Calculated properties

In experiments on SnO2 (P42/mnm), the band gap is 3.7 eV (rutile). rutile tin(IV) oxide (space group P42/mnm) was studied in GW (G0W0@PBE), where its computed smallest direct gap equals 2.182 eV.
Ga2AlAs3 (space group P3m1) (-1% uniaxial strain along [11-20]) was studied in DFT-HSE06, where its computed smallest direct gap equals 1.606 eV.
CsPbICl2 (space group P4/mmm) was studied in DFT-PBEsol, where its computed smallest direct gap equals 1.344 eV.
GeSi3O8 (space group P2/m) (+1% (001) biaxial strain) was studied in DFT-PBEsol, where its computed smallest direct gap equals 3.302 eV.
LiPOS (space group P3m1) (constrained to the LiVOS lattice) was studied in DFT-HSE06, where its computed smallest direct gap equals 2.120 eV.
In experiments on unstrained BaTiO3 (tetragonal, P4mm), the smallest direct gap is 3.05 eV (single crystal, 298 K, from k^2 extrapolation, optical absorption edge). Within PBEsol0, rhombohedral barium metatitanate (ε_[0001] = -1.5%, uniaxial) is found to have a computed smallest direct gap of 5.080 eV.
CdZnGe2O6 (space group R3) was studied in HSE06@PBE, where its computed smallest direct gap equals 3.736 eV.
Within GW (G0W0@PBE), CdTiN2 (space group R-3m) is found to have a computed smallest direct gap of 2.063 eV.
Na2BiSbO6 (space group R3) (-0.5% (0001) biaxial strain) was studied in SCAN, where its computed smallest direct gap equals 2.240 eV.
Ga4TeSe2S (space group Cm) (-1.2% (001) biaxial strain) was studied in rSCAN, where its computed smallest direct gap equals 0.952 eV.
Ge3Si (space group Cm) (+3% biaxial strain in the (001) plane, other dimensions held) was studied in mBJ, where its computed smallest direct gap equals 0.798 eV.
Within HSE06@PBE, Al4P3Sb (space group Cm) ([010]–[001] shear strain: +2.4%) is found to have a computed smallest direct gap of 1.379 eV.
As measured, SiC (cubic, F-43m) has a smallest direct gap of 6.0 eV (300 K). Within DFT-HSE06, 15R-carborundum (space group R3m) is found to have a computed smallest direct gap of 4.312 eV.
GeSi2N4 (space group Imma) (ε = +2.4% along [100], all other strain components zero) was studied in PBE0@PBE, where its computed smallest direct gap equals 3.672 eV.
ZrPCl (space group P3m1) (+0.8% biaxial strain in the (0001) plane) was studied in GLLB-SC, where its computed smallest direct gap equals 3.222 eV.
Within PBEsol+D3(BJ), AlBAs2 (space group I212121) (ε_[001] = -2%, uniaxial) is found to have a computed smallest direct gap of 0.622 eV.
Au6CdZrSe6 (space group R3) (+1.5% (0001) biaxial strain, out-of-plane dimension fixed) was studied in DFT-HSE06, where its computed smallest direct gap equals 1.404 eV.
Within PBE0, KCuTiN2 (space group P-4m2) (+1% (001) biaxial strain, out-of-plane dimension fixed) is found to have a computed smallest direct gap of 2.999 eV.
Within rev-vdW-DF2, MoW3Te8 (space group Imm2) is found to have a computed smallest direct gap of 0.947 eV.
A free-standing 2D crystal of SbScSeTe2 was studied in DFT (LDA), where its computed smallest direct gap equals 0.905 eV.
A free-standing 2D crystal of Mo2SSe3 was studied in HSE06@PBE, where its computed smallest direct gap equals 2.159 eV.
TiSiO4 (space group Cmmm) (+1.6% biaxial strain in the (001) plane, other dimensions held) was studied in TASK, where its computed smallest direct gap equals 1.920 eV.
In experiments on CsGeI3 (R3m), the band gap is 1.6 eV. cesium triiodogermanate (space group R3m) was studied in rSCAN, where its computed smallest direct gap equals 0.465 eV.
Within DFT-HSE06, MgHfTa2O8 (space group P2) (on the lattice of MgTiTa2O8) is found to have a computed smallest direct gap of 5.580 eV.